{"formula": "NaAcPb2S4", "sg": "Cccm, No. 66", "xc": "PET-OMat-S+D3(BJ) (machine-learned potential)", "shear modulus (Hill average) [GPa]": 26.69, "Young's modulus (Hill average) [GPa]": 68.68, "highest zone-centre vibration of the computed cell [cm⁻¹]": 291.6, "energy relative to the I4/mmm order [meV/atom]": 20.40, "Poisson's ratio (Hill average)": 0.286, "longitudinal speed of sound in a polycrystal [km/s]": 3.749}
{"formula": "anatase TiO2", "case": "+2% biaxial strain in (001), no Poisson relaxation", "xc": "r2SCAN meta-GGA", "energy relative to the unstrained cell [meV/atom]": 12.91, "mean in-plane stress, positive in tension [GPa]": 9.132}
{"formula": "PbMgSSe", "sg": "R-3m", "xc": "PET-MAD-S 1.6 (machine-learned potential)", "lowest optical phonon at the zone centre (negative if imaginary) [cm⁻¹]": 43.84}
{"formula": "CdTaNO2", "sg": "P4mm, No. 99", "xc": "HISS+SOC", "mean electron effective mass [electron masses]": 0.32}
{"formula": "HfPd2Al", "sg": "P6_3/mmc, No. 194", "xc": "PET-OMAD-S (machine-learned potential)", "formation energy [eV per atom]": -0.85}
{"formula": "MgTaRu2", "sg": "Fm-3m, No. 225", "xc": "r2SCAN meta-GGA", "reflectance at 589 nm [%]": 50.62, "refractive index at 589 nm": 4.007, "extinction coefficient at 589 nm": 2.718, "refractive index at 193 nm": 1.276, "extinction coefficient at 193 nm": 2.631}
{"formula": "C14H8ClNO2", "sg": "P2_12_12_1, No. 19", "case": "P = 4.5 GPa", "xc": "r2SCAN+D4", "volume [Å³ per atom]": 8.6, "lab value": "C14H8ClNO2 (P212121) at ambient pressure: volume = 10.99 Å³/atom (294 K, diffraction)"}
{"formula": "CoPtSe4", "sg": "P2/m, No. 10", "xc": "SOGGA11", "theoretical band gap [eV]": 0.00}
{"formula": "CuInTe2", "sg": "Pm, No. 6", "xc": "rev-vdW-DF2", "lowest optical phonon at the zone centre (negative if imaginary) [cm⁻¹]": 18.57}
{"formula": "SrMg5Se6", "sg": "C2/m", "xc": "HSE12", "theoretical smallest direct gap [eV]": 3.510}
{"formula": "ScAg5As", "sg": "P4/mmm, No. 123", "case": "+2% (001) biaxial strain", "xc": "SCAN+rVV10", "density of states within about 0.2 eV of the Fermi level [states/eV per atom]": 0.460}
{"formula": "CuAlBr4", "sg": "I-4", "xc": "AM05", "remark": "doubtful", "hole mass (harmonic mean over directions) [m_e]": 4.517}
{"formula": "AuZn5", "sg": "F-43m, No. 216", "xc": "OFR2", "remark": "doubtful", "extinction coefficient at 589 nm": 6.036}
{"formula": "VReFe4", "sg": "F-43m, No. 216", "case": "+1% (001) biaxial strain", "xc": "PBEsol+DMFT", "largest lasting moment of a d shell in the paramagnet [μB]": 0.659, "largest instantaneous moment of a d shell [μB]": 1.904, "mass enhancement of the quasiparticles": 1.759}
{"formula": "Cs2InF5", "sg": "P4/mmm, No. 123", "xc": "DFT (PBEsol)", "remark": "doubtful", "hole mass (harmonic mean over directions) [m_e]": 5.226}
{"formula": "YInOSe2", "sg": "P4/nmm, No. 129", "xc": "MACE-MPA-0 (machine-learned potential)", "volume [Å³ per atom]": 22.0}